cubic Co$_{3}$Rh [Pm$\bar{3}$m] / MACE-MPA-0 (machine-learned potential) / longitudinal sound velocity v$_{l}$ (polycrystalline) 5.870 km s⁻¹ / aggregate shear-wave velocity V$_{S}$ 3.305 km s⁻¹ / Θ$_{D}$ (elastic) 478.4 K
cubic germanium selenide / PET-MAD-S 1.6 (machine-learned potential) / longitudinal sound velocity v$_{l}$ (polycrystalline) 4.377 km s⁻¹ / aggregate shear-wave velocity V$_{S}$ 2.572 km s⁻¹ / Θ$_{D}$ (elastic) 301.1 K
rock-salt HgTe [Fm-3m] / PBEsol / longitudinal sound velocity v$_{l}$ (polycrystalline) 2.926 km s⁻¹ / aggregate shear-wave velocity V$_{S}$ 1.402 km s⁻¹ / Θ$_{D}$ (elastic) 156.2 K; vs observed: HgTe (F-43m): longitudinal speed of sound = 2.76 km/s (298 K); HgTe (sphalerite, F-43m): Debye temperature = 141 K
Ag (silver) / EAM (force field) / longitudinal sound velocity v$_{l}$ (polycrystalline) 3.707 km s⁻¹ / aggregate shear-wave velocity V$_{S}$ 1.688 km s⁻¹ / Θ$_{D}$ (elastic) 219.9 K; vs observed: longitudinal speed of sound = 3600 m/s (typical value), transverse speed of sound = 1610 m/s (298 K), Debye temperature = 215 K (fcc)
cubic perovskite PbMoO3 [Pm-3m] / PET-MAD-S 1.6 (machine-learned potential) / longitudinal sound velocity v$_{l}$ (polycrystalline) 5.455 km s⁻¹ / aggregate shear-wave velocity V$_{S}$ 2.484 km s⁻¹ / Θ$_{D}$ (elastic) 357.4 K
pyrite-type ruthenium diselenide / PET-OMat-S (machine-learned potential) / longitudinal sound velocity v$_{l}$ (polycrystalline) 5.658 km s⁻¹ / aggregate shear-wave velocity V$_{S}$ 3.297 km s⁻¹ / Θ$_{D}$ (elastic) 415.7 K
cubic Au$_{7}$Ag [Fm$\bar{3}$m] / PET-OMat-S (machine-learned potential) / longitudinal sound velocity v$_{l}$ (polycrystalline) 2.860 km s⁻¹ / aggregate shear-wave velocity V$_{S}$ 0.773 km s⁻¹ / Θ$_{D}$ (elastic) 100.4 K
Ru [Fm-3m] / CHGNet 0.3.0 (machine-learned potential) / longitudinal sound velocity v$_{l}$ (polycrystalline) 5.338 km s⁻¹ / aggregate shear-wave velocity V$_{S}$ 1.910 km s⁻¹ / Θ$_{D}$ (elastic) 268.3 K; vs observed: Ru (P63/mmc): longitudinal speed of sound = 6.78 km/s (single crystal, 295 K), Debye temperature = 555 K (compiled low-temperature limit); Ru (hcp, P63/mmc): transverse speed of sound = 3.74 km/s
zinc-blende SiSn / PBEsol / longitudinal sound velocity v$_{l}$ (polycrystalline) 4.983 km s⁻¹ / aggregate shear-wave velocity V$_{S}$ 2.904 km s⁻¹ / Θ$_{D}$ (elastic) 319.8 K
cubic LaSn$_{3}$ (lanthanum tristannide) [Pm$\bar{3}$m], lattice parameters set to LaPb$_{3}$ values / PET-OMat-S (machine-learned potential) / longitudinal sound velocity v$_{l}$ (polycrystalline) 3.053 km s⁻¹ / aggregate shear-wave velocity V$_{S}$ 1.739 km s⁻¹ / Θ$_{D}$ (elastic) 183.4 K; vs observed: unstrained LaSn3 (Pm-3m): Debye temperature = 205 K (calorimetric, experimental value quoted from Bucher et al.)